DFT results

In the lab, NaCl (Fm-3m) shows a band gap of 8.5 eV. rock-salt sodium chloride (space group Fm-3m, cubic) was studied in GW (G0W0 from PBE), where its calculated band gap equals 8.14 eV.

L12 GaFe3 (space group Pm-3m, cubic) was studied in SevenNet-l3i5 (machine-learned potential) (remark: without LO-TO splitting), where its top optical phonon equals 251 cm⁻¹.

Within LDA, a two-dimensional (2D) nanosheet of molybdenum ditelluride (εyy = +4.5%, other strain components zero, y in-plane and ⊥ shortest lattice vector) is found to have an ionization potential of 5.22 eV.

Within SevenNet-l3i5 (machine-learned potential), monoclinic GeSiO4 (space group P21/c, monoclinic) is found to have an energy of formation of -2.09 eV per atom.

Within GGA-PBEsol, α-Ga2O3 (space group R-3c) (-1.5% uniaxial strain along [1-100]) is found to have a mean transverse strain of 0.474 %.

calcite-type aluminum orthoborate (space group R-3c, rhombohedral) (under biaxial strain of +1.5% in the (0001) plane) was studied in GGA-PBEsol (remark: without LO-TO splitting), where its top optical phonon equals 1213 cm⁻¹.

orthorhombic NbTaV2O8 (space group C222, orthorhombic) was studied in GGA-PBE, where its net moment equals 0.32 μB per atom.

Within SevenNet-0 (machine-learned potential), orthorhombic silicon carbide (space group Pmm2, orthorhombic) (under biaxial strain of +1.2% in the (010) plane) is found to have an energy relative to the unstrained cell of 2.384 meV/atom and a mean in-plane stress, positive in tension of 2.949 GPa.

tetragonal InBN2 (space group P-4m2, tetragonal) was studied in GGA-PBE, where its lowest optical phonon at the zone centre (negative if imaginary) equals 238.8 cm⁻¹.

PdNiSi2 (space group Pmn21) (-1% uniaxial strain along [001]) was studied in MACE-MPA-0 (machine-learned potential), where its energy relative to the unstrained cell equals 0.596 meV/atom and its uniaxial stress, positive in tension equals -1.402 GPa.

Al4As3Sb (space group Cm) was studied in r²SCAN+D4, where its hole mass (harmonic mean over directions) equals 0.306 m_e.

Within MACE-MPA-0 (machine-learned potential), rhombohedral MgCaS2 (space group R-3m, rhombohedral) is found to have an energy of formation of -1.78 eV per atom.

Within GGA-PBEsol, monoclinic FeRuS4 (space group P2/m, monoclinic) (under biaxial strain of +1.5% in the (010) plane) (remark: without LO-TO splitting) is found to have a top optical phonon of 462 cm⁻¹.

Within SevenNet-0 (machine-learned potential), hexagonal NbHfN2 (space group P-6m2, hexagonal) is found to have a volume of 11.3 Å³ per atom.

cubic RuSi2 (space group Fm-3m, cubic) was studied in GGA-PBE, where its density equals 5.709 g/cm³, its mean distance to the nearest neighbour equals 2.458 Å, its lattice constant a equals 5.677 Å and its mean distance from the Ru site to its 8 nearest neighbours equals 2.458 Å.

Within PET-OMAD-S (machine-learned potential), hexagonal VBiC2 (space group P63mc, hexagonal) (remark: doubtful: it includes the strain energy of another functional's geometry) is found to have an energy of formation of 0.93 eV per atom.

rhombohedral HfTaCN (space group R3m, rhombohedral) was studied in MACE-MPA-0 (machine-learned potential), where its energy of formation equals -1.19 eV per atom.

In experiments on SrTiO3 (cubic perovskite, Pm-3m) at ambient pressure, the highest zone-centre phonon is 546.1 cm⁻¹ (single crystal, 300 K, FTIR reflectivity). Within rigid-ion Morse (force field), cubic SrTiO3 (space group Pm-3m) (at 12 GPa) (remark: without LO-TO splitting) is found to have a top optical phonon of 758 cm⁻¹.

When MoSSe (P3m1) is measured, the optical gap is 1.68 eV (film, 1 layer, photoluminescence). hexagonal MoSSe (space group P-6m2, hexagonal) ((0001) biaxial strain, ε∥ = +3%, ε⊥ = 0) was studied in LDA, where its calculated band gap equals 0.15 eV.

orthorhombic SnGe2SiO8 (space group Cmm2, orthorhombic) was studied in LDA, where its lattice constant a equals 6.179 Å, its lattice constant b equals 6.289 Å, its lattice constant c equals 5.811 Å, its density equals 6.178 g/cm³ and its mean distance to the nearest neighbour equals 1.834 Å.

tetragonal HfSnO2S (space group P4/mmm, tetragonal) (under 4 GPa pressure) was studied in GGA-PBEsol, where its hole mass (harmonic mean over directions) equals 0.102 m_e.

tetragonal tungsten trisulfide (space group P4/ncc, tetragonal) was studied in GGA-PBE (remark: doubtful), where its volume equals 27.5 Å³ per atom.

SnSi2GeO8 (space group P-4m2) was studied in GGA-PBEsol, where its volume equals 20.8 Å³ per atom.

Within r²SCAN, Sc3GaAlN5 (space group I4mm) (+1.5% biaxial strain in the (001) plane, other dimensions held) is found to have a hole mass (harmonic mean over directions) of 0.346 m_e, an energy relative to the unstrained cell of 6.933 meV/atom and a mean in-plane stress, positive in tension of 7.029 GPa.

As measured, MgSnO3 (phase not stated) has an optical gap of 3.38 eV (film, direct allowed, spray-deposited from 1:1 Mg:Sn solution, annealed at 500 C, Tauc plot). ilmenite magnesium metastannate was studied in PBE0@PBE, where its calculated band gap equals 5.14 eV.

tetragonal Ru2Ni (space group I4/mmm, tetragonal) was studied in MACE-MPA-0 (machine-learned potential), where its bulk modulus equals 251 GPa.

Within GFN1-xTB (tight binding), a sheet of ZrSSe (+3% biaxial strain in its plane) (remark: without LO-TO splitting) is found to have a top optical phonon of 251 cm⁻¹.

Experiment gives Te (P3121) a = 4.457, c = 5.926 Å (α (γSe type), 298 K) and a density of 6.24 g/cm³ (hexagonal-rhombohedral, 293 K). Within r²SCAN, trigonal tellurium (space group P3121, trigonal) is found to have a lattice constant a of 4.577 Å, a lattice constant c of 5.902 Å, a density of 5.936 g/cm³ and a mean distance to the nearest neighbour of 2.826 Å.

rhombohedral Al2CuAg (space group R3m, rhombohedral) (under biaxial strain of +2% in the (11-20) plane) was studied in r²SCAN (remark: doubtful), where its mean Fermi velocity equals 8.519 10⁵ m/s.

trigonal Sn2HgCdS4 (space group P3m1, trigonal) was studied in r²SCAN, where its volume equals 26.8 Å³ per atom.

tetragonal Al2CuNi (space group P4/mmm, tetragonal) was studied in SevenNet-0 (machine-learned potential) (remark: doubtful: it relaxed to a cell whose proportions differ from the given one's by over 8%), where its energy of formation equals -0.45 eV per atom.

cubic GaFe3C (space group Pm-3m, cubic) was studied in PET-OMat-S (machine-learned potential), where its lowest optical phonon at the zone centre (negative if imaginary) equals 157.3 cm⁻¹.